{"formula": "CuMn3Pt2Sb3", "sg": "Imm2", "xc": "r2SCAN", "maximum atomic magnetic moment μ_max [μ_B]": 4.17, "magnetic polarization J [T]": 0.87, "abs((N_↑ − N_↓)/(N_↑ + N_↓)) at EF [%]": 65, "min(E_non-FM) − EFM [meV per magnetic atom]": 95}
{"formula": "AsCuMg", "sg": "Pmmm", "xc": "r2SCAN", "mass density [g/cm^3]": 5.14, "decomposition energy (negative if stable) [meV atom⁻¹]": 94, "cohesive energy (E_coh) [eV/atom]": 3.18, "DOS(EF) [per eV per atom]": 0.33}
{"formula": "calcium carbonate", "sg": "Ama2", "xc": "HSE06", "theoretical minimum direct band gap [eV]": 7.03}
{"formula": "Fe2Na2NiO5", "sg": "C2/m", "xc": "r²SCAN+U", "maximum atomic magnetic moment μ_max [μ_B]": 3.88, "magnetic polarization J [T]": 0.00, "min(E_non-FM) − EFM [meV per magnetic atom]": -66}
{"formula": "LiEu2CuSb2", "sg": "P-6m2", "xc": "r2SCAN", "magnetic moment per atom [μB/atom]": 2.3}
{"formula": "Dy2O5V", "sg": "P21/c", "xc": "r²SCAN+U", "remark": "4f moments left out", "magnetic moment per atom [μB/atom]": 0.0}
{"formula": "BaCu2O4", "sg": "Cmmm", "xc": "r2SCAN", "atomic volume [Å³/atom]": 16}
{"formula": "RbF·2H2O", "sg": "I4mm", "xc": "r²SCAN+rVV10", "atomic volume [Å³/atom]": 11}
{"formula": "F4Li2Mn", "sg": "C2/m", "xc": "PBE+U", "atomic volume [Å³/atom]": 11}
{"formula": "Fr2TiF6", "sg": "P63mc", "xc": "HSE06", "atomic volume [Å³/atom]": 22}
{"formula": "CoFeMnO4", "sg": "Pnma", "xc": "r²SCAN+U", "magnetic moment per atom [μB/atom]": 0.9}
{"formula": "ScTiRh2Ge2", "sg": "Pnma", "xc": "the learned potential PET-MAD, at its own relaxed structure and not DFT's", "mean atomic volume of the MLFF-optimized structure [Å³/atom]": 15.84, "E_f (MLIP energies, MLIP-relaxed geometries) [eV/atom]": -0.932, "formation energy with respect to competing phases, with relaxations and energies from the same ML interatomic potential [meV atom⁻¹]": 27}
{"formula": "Li2Co3", "sg": "P4/nmm", "xc": "PBEsol", "remark": "the magnetic order is undecided", "maximum atomic magnetic moment μ_max [μ_B]": 1.70, "magnetic polarization J [T]": 0.00, "abs((N_↑ − N_↓)/(N_↑ + N_↓)) at EF [%]": 0.0, "min(E_non-FM) − EFM [meV per magnetic atom]": 0.0}
{"formula": "Pb3MnS4", "sg": "P4/nmm", "case": "transition: Néel", "xc": "r²SCAN fit to orders, Monte Carlo", "antiferromagnetic ordering temperature T_N by total-energy mapping [K]": 384}
{"formula": "CuGaGd", "sg": "Pnma", "xc": "r2SCAN", "modulus of rigidity (G) [GPa]": 41, "Young's modulus [GPa]": 105}
{"formula": "Fe7Ge6Nb4", "sg": "Im-3m", "xc": "PBEsol", "ΔHf [eV/atom]": -0.3}
{"formula": "BaLuCuSe3", "sg": "Cmcm", "xc": "HSE06", "theoretical electronic band gap [eV]": 1.7}
{"formula": "triberyllium dinitride", "sg": "P63/mmc", "xc": "r2SCAN", "magnetic moment per atom [μB/atom]": 0.0}
{"formula": "Mn2Sb2Sr", "sg": "P-3m1", "xc": "r2SCAN", "mass density [g/cm^3]": 5.18, "decomposition energy (negative if stable) [meV atom⁻¹]": -69, "cohesive energy (E_coh) [eV/atom]": 3.35}
{"formula": "AlAs2AuK2", "sg": "P42/m", "xc": "r2SCAN", "ΔHf [eV/atom]": -0.7}
{"formula": "AgCrF6Ni", "sg": "R3", "xc": "PBE", "atomic volume [Å³/atom]": 13}
{"formula": "Ti3O", "sg": "P6222", "measured": "Ti3O (P-31c): volume = 13.72 Å³/atom (diffraction)", "xc": "r2SCAN", "atomic volume [Å³/atom]": 14}
{"formula": "caesium tetrafluoroargentate(III)", "sg": "C2/m", "xc": "r2SCAN", "ΔHf [eV/atom]": -1.9}
{"formula": "Rb2K4S3", "sg": "Ama2", "xc": "r2SCAN", "ΔHf [eV/atom]": -1.2}
{"formula": "BeLi4O3", "sg": "C2221", "xc": "PBE", "mass density [g/cm^3]": 2.21, "decomposition energy (negative if stable) [meV atom⁻¹]": 138, "cohesive energy (E_coh) [eV/atom]": 4.37}
{"formula": "CoCsFeO4", "sg": "I-4", "xc": "r2SCAN", "mass density [g/cm^3]": 3.75, "decomposition energy (negative if stable) [meV atom⁻¹]": 24, "cohesive energy (E_coh) [eV/atom]": 4.59}
{"formula": "Cl3O2Sb", "sg": "C2/c", "xc": "r²SCAN+D4", "magnetic moment per atom [μB/atom]": 0.0}
{"formula": "cubic double perovskite barium magnesium tungstate", "xc": "r2SCAN", "mass density [g/cm^3]": 7.20, "cohesive energy (E_coh) [eV/atom]": 6.09}
{"formula": "AlB2BiO6", "sg": "R-3", "xc": "r2SCAN", "ΔHf [eV/atom]": -2.5}
{"formula": "EuTh2As2", "sg": "R-3m", "xc": "r2SCAN", "remark": "the magnetic order is undecided", "magnetic moment per atom [μB/atom]": 0.0}
{"formula": "phosphorus(III) bromide", "sg": "Pnma", "xc": "r²SCAN+rVV10", "ΔHf [eV/atom]": -0.4}
{"formula": "F4MnNa", "sg": "P21/c", "xc": "PBE", "mass density [g/cm^3]": 3.12, "decomposition energy (negative if stable) [meV atom⁻¹]": -22, "cohesive energy (E_coh) [eV/atom]": 4.21}